Task: estimate the PBEsol+D3(BJ) result for a 2D slab of monoclinic Ga4SeS3 in Cm, No. 8 (N = 3 layers) (remark: doubtful).
Answer: IP 5.65 eV

Task: estimate the GGA-PBE result for neutral interstitial Zr in orthorhombic ZrO2 in Pbcn, No. 60 (supercell of 24 atoms).
Answer: total magnetization of the cell 2 Bohr magnetons

Task: estimate the GGA-PBEsol result for orthorhombic Ga2NP(1 0 0) in Pmn21, No. 31 (5.2 Å thick film).
Answer: electron affinity (EA) 4.11 eV

Q: What does GGA-PBEsol give for monoclinic YScIn2N4(0 1 0) in Cm, No. 8 (5.0 Å thick film)?
A: The average nearest-neighbor distance is 2.126 Å, the film thickness (nucleus to nucleus) is 3.385 Å and the minimum distance between any two atoms is 2.026 Å.

Task: estimate the HSEsol result for Ga incorporated on the Si sublattice in alpha-cristobalite SiO2 (Ga doping level: 25%).
Answer: calculated width of the largest electronic gap close to EF 5.749 eV, calculated electronic gap between occupied and empty levels 0.000 eV, total magnetization of the cell 1 Bohr magnetons and maximum local spin moment 0.186 Bohr magnetons
When SiO2 (P3221) is measured, the optical gap is 8.5 eV (the onset of absorption, not the exciton's peak, at 80 K, by optical absorption, on a single crystal).

Task: estimate the HSE06@PBE result for InP(1 1 0) (4.2 Å thick film).
Answer: IP 5.78 eV
Experiment gives it an ionisation energy of 5.69 eV ((110) face, photothreshold).

Task: estimate the r²SCAN result for cubic HgTe in F-43m, No. 216.
Answer: mean atomic volume 35.5 Å^3/atom
When it is measured, the volume is 33.70 Å³/atom (diffraction).

Task: estimate the r²SCAN result for orthorhombic Cd3S2Se(0 1 0) in Imm2, No. 44 (6.3 Å thick film).
Answer: IP 5.88 eV

Q: What does MACE-MPA-0+D3(BJ) (machine-learned potential) give for a neutral O vacancy defect (site 3 of 5) in rhombohedral Si5P6O25 in R-3, No. 148 (36-atom cell, chemical potentials of the pure elements)?
A: The E_form is 5.65 eV.

Q: What does LAK give for a 2D slab of BiSbSeS2?
A: The hole effective mass (harmonic mean over directions) is 1.373 m₀.

Q: What does WC give for trigonal HfZrN2 in P-3m1, No. 164?
A: The DOS within ~0.4 eV of EF is 0.263 states/eV per atom.

Task: estimate the LDA result for rock-salt InN in Fm-3m (remark: doubtful: the gap is so narrow that the bands may be crossed or inverted).
Answer: calculated band gap 0.09 eV
When InN (phase not stated) is measured, the band gap is 0.7 eV (298 K, low doping, approximate).

Q: What does HSE06+D3(BJ) give for tetragonal SnF4 in I4/mmm, No. 139 (biaxially strained by +0.8% in the (001) plane)?
A: The calculated width of the largest electronic gap close to EF is 5.275 eV and the calculated electronic gap between occupied and empty levels is 5.275 eV.

Task: estimate the PBE+D4 result for a neutral Na vacancy defect in α-NaFeO2-type NaInO2 (biaxially strained by +2.4% in the (0001) plane (ordered-cell indices), supercell of 28 atoms, chemical potentials of the pure elements) (remark: doubtful: it includes the strain energy of another functional's geometry).
Answer: E_form 4.17 eV

Task: estimate the r²SCAN result for tetragonal TaVC2(1 1 0) in P4/mmm, No. 123 (6.5 Å thick film).
Answer: DOS within ~0.2 eV of EF 0.624 states/eV per atom

Task: estimate the GGA-PBEsol result for a (11-20) film of PdAu (about 8 Å thick ({110} on the underlying cubic axes), with Ni for the outermost Pd).
Answer: average nearest-neighbor distance 2.610 Å, vertical distance between the top and bottom atoms 6.947 Å and nearest-neighbour separation between a substitutional atom and the host film 2.458 Å